Calculated properties

Compound & Symmetry & System & Method & Remark & Result & experiment \\
\hline
Mn$_3$FeRh$_2$As$_3$ & Amm2, orthorhombic & - & DFT-r2SCAN & - & bulk modulus 124 GPa & - \\
La$_4$ON$_2$ & R$\bar{3}$m, rhombohedral & - & DFT-r2SCAN & - & ratio of the second-greatest to the greatest of the three principal plasma energies 1; share of sunlight that a flat surface absorbs 48 %; transmittance of daylight through a film 10 nm thick 73 %; plasmonic quality −ε1/ε2 at 633 nm 0.74; reflectance at 633 nm 53 %; contrast of the reflectance between polarisations at 633 nm 2 points & - \\
BaTi$_4$O$_9$ & Pmmn, orthorhombic & - & r²SCANh & - & static dielectric constant 42.8 & static permittivity = 38 (ceramic, at 4.0 GHz) \\
MgSiN$_2$ & Pna2$_1$, orthorhombic & temperature: 300 & Boltzmann equation in PET-MAD, on a structure that the potential relaxed and DFT didn't & - & mean lattice thermal conductivity at 300 K by the Boltzmann equation in a learned potential 48.48 W/(m K); lattice thermal conductivity in its best direction at 300 K by the Boltzmann equation in a learned potential 49.54 W/(m K); lattice thermal conductivity in its worst direction at 300 K by the Boltzmann equation in a learned potential 46.40 W/(m K); ratio of the best direction's lattice thermal conductivity to the worst's at 300 K by the Boltzmann equation in a learned potential 1.07; mean lattice thermal conductivity with one isotope of each element at 300 K by the Boltzmann equation in a learned potential 50.53 W/(m K); mean width of the phonons, as a share of their frequency, at 300 K by the Boltzmann equation in a learned potential 0.47 % & - \\
BaPd$_2$Al & Pmmn, orthorhombic & - & DFT-r2SCAN & - & density 6.55 g/cm³; energy above competing phases -8 meV/atom; cohesive energy 4.22 eV/atom; states at Fermi level 0.33 per eV per atom & - \\
Y$_5$BS$_4$ & I4/m, tetragonal & - & DFT-r2SCAN & - & depth of absorption at 30.4 nm by TDDFT 18.1 nm; depth of absorption at 58.4 nm by TDDFT 25.1 nm; reflectance at 30.4 nm by TDDFT 1.77 %; reflectance at 58.4 nm by TDDFT 3.98 % & - \\
Ca$_2$Zn$_7$Ga & Amm2, orthorhombic & spin-orbit: if heavy & phonons alone in r²SCAN, at 300 K & - & phonon-limited resistivity at 300 K 21.71 μΩ cm; mean free path of electrons at 300 K in r2SCAN, with any correction for spin-orbit coupling 7.7 nm & - \\
TiGe & Pnma, orthorhombic & no spin & DFT-r2SCAN & - & density 6.28 g/cm³; cohesive energy 4.91 eV/atom; states at Fermi level 0.218 per eV per atom & TiGe (orthorhombic, Pmm2): density = 5.86 g/cm³ \\
Tl$_3$Pb & P6$_3$/mmc, hexagonal & - & DFT-r2SCAN & - & volume 30.5 Å³ per atom & - \\
CuRh2Se4 & Fd-3m & (111) surface & r²SCAN+rVV10 & - & work function 4.96 eV & - \\
LaIn$_3$ & Pm$\bar{3}$m, cubic & - & isotropic Eliashberg theory in r²SCAN & - & superconducting temperature by isotropic Eliashberg theory in r2SCAN 1.4 K & superconducting temperature = 0.71 K (L1_2) \\
MgZnTe2 & P-4m2 & - & r²SCAN's bands fitted to HSE06's (with spin-orbit coupling) & - & band gap of the bands used, in HSE06 with spin-orbit coupling 2.17 eV & - \\
ScNiP & Pnma, orthorhombic & (112) surface, no spin & DFT-r2SCAN & - & surface energy 1.72 J/m² & - \\
Ag$_2$HgSiSeS$_3$ & Cm, monoclinic & gap: HSE06, wavelength: 589, thickness: 500 & DFT-r2SCAN & - & calculated Kane energy of the transition across the least direct gap 1.02 eV & - \\
ErFe2Co2B & Cmm2 & (010) surface & DFT-r2SCAN & - & surface energy 2.18 J/m² & - \\
Ta$_5$N$_6$ & P6$_3$/mcm, hexagonal & - & r²SCAN, Reuss's bound at 300 K & - & Reuss bulk modulus at 300 K by r2SCAN 299.7 GPa & bulk modulus = 287 GPa (powder, synchrotron XRD in a diamond anvil cell to 41 GPa) \\
Ag$_2$Ga$_2$Te$_3$Se & C2, monoclinic & - & r²SCAN+rVV10 & - & formation energy -0.35 eV per atom & - \\
Ti$_4$CN$_3$ & R$\bar{3}$m, rhombohedral & - & r²SCAN+DMFT at 600 K with no U on the anions & - & weight of the conductivity under 0.5 eV by DMFT, as a share of the bands' 91 %; daylight transmittance of a 10 nm film by DMFT 61.8 %; solar absorptance of a metal's flat surface by DMFT 39 %; absorption coefficient at 633 nm by DMFT 36.1 per μm; reflectance at 633 nm by DMFT 43 %; paramagnet's gap in DMFT's optics 0.0 eV & - \\
BiZnO$_2$Cl & P2$_1$/m, monoclinic & - & DFT-r2SCAN & - & electronic permittivity by r2SCAN 4.29 & - \\
Y$_3$Cu$_2$Ga$_9$ & Immm, orthorhombic & - & DFT-r2SCAN & - & volume 17.8 Å³ per atom & - \\
Y2Ni12P7 & P-6 & - & isotropic Eliashberg theory in r²SCAN & - & superconducting temperature by isotropic Eliashberg theory in r2SCAN 0.2 K & - \\
AgGaGeSe$_4$ & I$\bar{4}$, tetragonal & - & r²SCANh & without LO-TO splitting & highest zone-center phonon 281 cm⁻¹ & - \\
RaCr$_2$O$_6$ & Cmcm, orthorhombic & - & r²SCAN+U & - & density 5.25 g/cm³; energy above competing phases 84 meV/atom & - \\
BiMoAsO6 & C2 & - & DFT-HSE06 & - & calculated band gap 3.34 eV & - \\
Dy$_2$Se$_3$ & Pnma, orthorhombic & - & HSE06+D3 & 4f levels left out & calculated band gap 0.78 eV & - \\
Hf3NbAl2C2 & P3m1 & - & DFT-PBEsol & - & magnetic moment 0.00 μB per atom & - \\
MgHg$_4$Te$_5$ & I$\bar{4}$m2, tetragonal & - & DFT-r2SCAN & - & formation energy -0.37 eV per atom & - \\
InSn$_4$Bi & C2/m, monoclinic & - & DFT-r2SCAN & - & volume 28.4 Å³ per atom & - \\
D019 Ti$_3$In & P6$_3$/mmc, hexagonal & (10$\bar{1}$0) surface & r²SCAN+rVV10 & - & work function 4.53 eV & - \\
Ca$_2$AuIn$_8$ & P4/mmm, tetragonal & - & DFT-r2SCAN & - & calculated band gap 0.00 eV & - \\
CaVO2 & R-3m & - & r²SCAN+U & without scattering by spins & lattice thermal conductivity along a at 300 K by the Boltzmann equation in r2SCAN+U 33.08 W/(m K); lattice thermal conductivity along b at 300 K by the Boltzmann equation in r2SCAN+U 33.08 W/(m K); lattice thermal conductivity along c at 300 K by the Boltzmann equation in r2SCAN+U 26.99 W/(m K); lattice thermal conductivity in its best direction at 300 K by the Boltzmann equation in r2SCAN+U 33.08 W/(m K); mean lattice thermal conductivity with one isotope of each element at 300 K by the Boltzmann equation in r2SCAN+U 31.82 W/(m K) & - \\
GdY3V4O16 & C222 & - & r²SCAN+U & - & density 4.55 g/cm³; energy above competing phases 1 meV/atom & - \\